First-principles data

compound & space group & case & observed & method & remark & mean atomic volume [Å^3/atom] \\
\hline
cubic NiAuSb & F-43m & - & - & MACE-MPA-0 (machine-learned potential) & - & 18.9 \\
wurtzite BP & P63mc & under biaxial strain of +2.25% in the (11-20) plane & unstrained BP (F-43m): volume 11.68 Å³/atom (diffraction) & PET-OMAD-S (machine-learned potential) & - & 12.0 \\
ScRh2Pt & P4/mmm & - & - & DFT-LDA & - & 14.5 \\
CoNiZn2 & P4/mmm & - & - & r2SCAN+rVV10 & - & 11.3 \\
La2Zn2AsSbO2 & P4mm & +0.8% biaxial strain in the (001) plane & - & DFT (PBEsol) & - & 19.6 \\
rhombohedral Zn2Hg2Cd3Te7 & R3m & - & - & DFT (PBEsol) & - & 32.4 \\
trigonal Zr3S2Se4 & P-3m1 & under biaxial strain of +2% in the (0001) plane & - & GFN1-xTB (tight binding) & doubtful: it relaxed to a cell whose proportions differ from the given one's by over 8% & 24.0 \\
Pb6HgSTe6 & R3m & - & - & HSE06 hybrid DFT & - & 32.4 \\
orthorhombic PtPdMg2Sr2Si4 & C222 & under biaxial strain of +2.25% in the (100) plane & - & r2SCAN+SOC & - & 20.1 \\
Hg2SiGePAs3 & P1 & - & - & HSE06 hybrid DFT & - & 23.8 \\
orthorhombic Cu2Pt & Cmcm & - & - & r2SCAN meta-GGA & - & 12.9 \\
trigonal SbS & P-3m1 & - & - & r2SCAN+D3(BJ) & - & 25.6 \\
ScSnTe & P4/nmm & +0.5% biaxial strain in the (001) plane & - & HSE06 hybrid DFT & - & 25.3 \\
hexagonal Rh & P63/mmc & under biaxial strain of +2% in the (0001) plane & unstrained Rh (Fm-3m): volume 13.75 Å³/atom (diffraction) & MEAM (force field) & - & 14.1 \\
orthorhombic Ni2W & Immm & under biaxial strain of -1% in the (001) plane & - & DFT (PBEsol) & - & 11.9 \\
trigonal SnGe5Se5Te & P3m1 & - & - & HSE06 hybrid DFT & - & 24.7 \\
rhombohedral InY3O6 & R3 & - & - & DFT (PBEsol) & - & 13.9 \\
triclinic RbCsHOCl & P1 & - & - & HSE06 hybrid DFT & - & 28.7 \\
tetragonal AuPt5 & P4/mmm & under biaxial strain of +2.4% in the (001) plane & - & optB88-vdW & - & 16.2 \\
α-Ti & P63/mmc & - & volume 17.64 Å³/atom (diffraction) & SCAN & - & 17.2 \\
trigonal WAl2O6 & P-31m & at 2.5 GPa & - & DFT (PBEsol) & - & 9.2 \\
Pb2C & I-4m2 & - & - & optB88-vdW & - & 25.9 \\
cubic AlSb & F-43m & uniaxially strained by +2% along [110] & unstrained AlSb (F-43m): volume 28.86 Å³/atom (diffraction) & HSE06 hybrid DFT & - & 29.7 \\
rhombohedral ordered Ga0.75Al0.25P0.25As0.75 & R3m & under biaxial strain of -2.4% in the (11-20) plane & - & r2SCAN meta-GGA & - & 21.4 \\
tetragonal In4YN5 & I-4m2 & - & - & r2SCAN-L & - & 16.3 \\
SnGe & F-43m & +3% biaxial strain in the (001) plane & - & DFT (PBEsol) & - & 29.5 \\
orthorhombic ordered Si0.5Sn0.5 & Pmma & at 4 GPa & - & r2SCAN meta-GGA & - & 25.5 \\
tetragonal GaSb & P42/mnm & - & - & DFT-LDA & - & 29.2 \\
Al3NP2 & Imm2 & at 5 GPa & - & PBEsol+D3 & - & 15.8 \\
tetragonal GaAuCoTi & I-4m2 & at 4 GPa & - & PET-OMat-S (machine-learned potential) & doubtful: it relaxed to a cell whose proportions differ from the given one's by over 8% & 14.2 \\
Nb2TiSiC4 & P3m1 & - & - & PET-OMAD-S (machine-learned potential) & - & 12.8 \\
Mn & R-3m & +1% biaxial strain in the (0001) plane & unstrained Mn (I-43m): volume 12.20 Å³/atom (diffraction) & r2SCAN meta-GGA & - & 10.6 \\